First-principles data

CsSrSb [No. 129]
functional: DFT-r2SCAN
lattice constant a: 5.728 angstrom
c-axis lattice parameter: 8.888 angstrom
density ρ: 3.898 g cm⁻³
mean nearest-neighbour distance: 3.519 angstrom

LaCuOTe [P4/nmm], on the lattice of AcCuOTe
functional: DFT-HSE06
remark: without LO-TO splitting
maximum zone-center phonon frequency (no LO-TO splitting): 396 1/cm

orthorhombic silicon(IV) sulfide
functional: PET-OMat-S+D3(BJ) (machine-learned potential)
volume per atom: 24 Å3/atom
lab value: volume = 24.96 Å³/atom (diffraction)

CoPd2Si6 [No. 164]
functional: DFT-PBEsol
resistivity ρ at 300 K: 21 micro-ohm cm

Mg3La3Cu2AuZn3 [No. 44]
functional: r2SCAN+SOC
calculated band gap: 0.0 eV

GaAl5N5Sb [No. 146]
functional: DFT-PBEsol
Debye temperature from elastic constants: 582.5 K

ScAu4In [No. 65]
functional: DFT-PBEsol
remark: without LO-TO splitting
maximum zone-center phonon frequency (no LO-TO splitting): 219 1/cm

TlHF2 [R-3m], +1% uniaxial strain along [0001]
functional: DFT-PBEsol
volume per atom: 19 Å3/atom

LuZrF6 [Fm-3m]
functional: DFT-r2SCAN
density of states within about 0.2 eV of the Fermi energy: 1.167 states/eV per atom

LiCaAs [P4/nmm]
functional: DFT-r2SCAN
calculated band gap: 1.7 eV

LuZr3In2 [No. 164]
functional: DFT-PBEsol
density of states within about 0.2 eV of the Fermi energy: 0.996 states/eV per atom
G_VRH: 45.86 GPa
E_VRH: 118.3 GPa
C11: 167.3 GPa
C12: 90.10 GPa
C13: 41.43 GPa

Mo2MnVPt4 [Cmmm]
functional: DFT-r2SCAN
remark: doubtful
volume per atom: 15 Å3/atom

Mg2In3GaO8 [R-3m]
functional: DFT-PBEsol
C13: 93.47 GPa
C33: 253.0 GPa
C44: 57.79 GPa
νH: 0.313
polycrystalline longitudinal elastic wave velocity vl: 6.334 km/s
speed of sound (shear waves, polycrystal): 3.307 km/s

Ti3SbGa2N2 [No. 156]
functional: DFT-r2SCAN
formation energy from the elements: -0.9 eV/atom

Ga2AlIn2Sb5 [R3m]
functional: DFT-r2SCAN
lowest zone-center optical phonon frequency (negative if imaginary): 29.46 1/cm

InAl3Sb2P2 [P3m1], +0.5% uniaxial strain along [1-100]
functional: DFT-PBEsol
remark: without LO-TO splitting
maximum zone-center phonon frequency (no LO-TO splitting): 428 1/cm

normal spinel dimagnesium titanate
functional: PET-OMAD-S (machine-learned potential)
volume per atom: 11 Å3/atom

Mn2AlGe [I4mm], on the lattice of Mn2GaGe
functional: PET-OMat-S (machine-learned potential)
remark: without LO-TO splitting
maximum zone-center phonon frequency (no LO-TO splitting): 385 1/cm

SiGeO4 [P1]
functional: AK13
average ε∞: 2.481
polarization-averaged long-wavelength refractive index: 1.575

CaPtLi2 [P4/mmm]
functional: DFT-r2SCAN
formation energy from the elements: -0.4 eV/atom

NbRhSi [F-43m]
functional: DFT-r2SCAN
remark: without LO-TO splitting
maximum zone-center phonon frequency (no LO-TO splitting): 291 1/cm

MgYAuGa [No. 216], +2% strain along the [110] axis, no transverse cell relaxation
functional: MACE-MPA-0 (machine-learned potential)
strain-induced change in total energy: 2.749 meV per atom
uniaxial stress (+ tensile, − compressive): 2.037 GPa

Ta3MoN2 [No. 156]
functional: PET-OMat-S (machine-learned potential)
compression modulus: 251 GPa

scandium orthotantalate [No. 15], under biaxial strain of -3.6% in the (001) plane
functional: DFT-PBEsol
volume per atom: 10 Å3/atom

NaSrP [No. 166]
functional: DFT-r2SCAN
lattice constant a: 4.901 angstrom
c-axis lattice parameter: 25.87 angstrom
density ρ: 2.621 g cm⁻³
mean nearest-neighbour distance: 2.959 angstrom

CdGa4P4Se [R3m]
functional: DD-r2SCANH
calculated minimum direct band gap: 2.301 eV

ZrTi3Si4 [No. 6]
functional: DFT-r2SCAN
total EPC strength λ: 0.129
mean free path of electrons at room temperature: 14.93 nm

Pb3SnSe4 [No. 166], under biaxial strain of -1% in the (0001) plane
functional: CHGNet 0.3.0 (machine-learned potential)
lowest zone-center optical phonon frequency (negative if imaginary): 17.19 1/cm

CaTiN2 [No. 59]
functional: DFT (LDA)
calculated band gap: 0.5 eV

Li2ZrGeN2O2 [Pmm2]
functional: r2SCAN+D3(BJ)
electron effective mass: 0.34 m_e

LaIrSn3 [I4mm]
functional: DFT-PBEsol
lowest zone-center optical phonon frequency (negative if imaginary): 61.76 1/cm
basal-plane resistivity due to electron-phonon scattering at room temperature: 35.69 micro-ohm cm
c-axis ρe-ph at room temperature: 28.20 micro-ohm cm
total EPC strength λ: 0.292
mean free path of electrons at room temperature: 8.547 nm

CaLuS2 [P4/mmm]
functional: LAK
volume per atom: 21 Å3/atom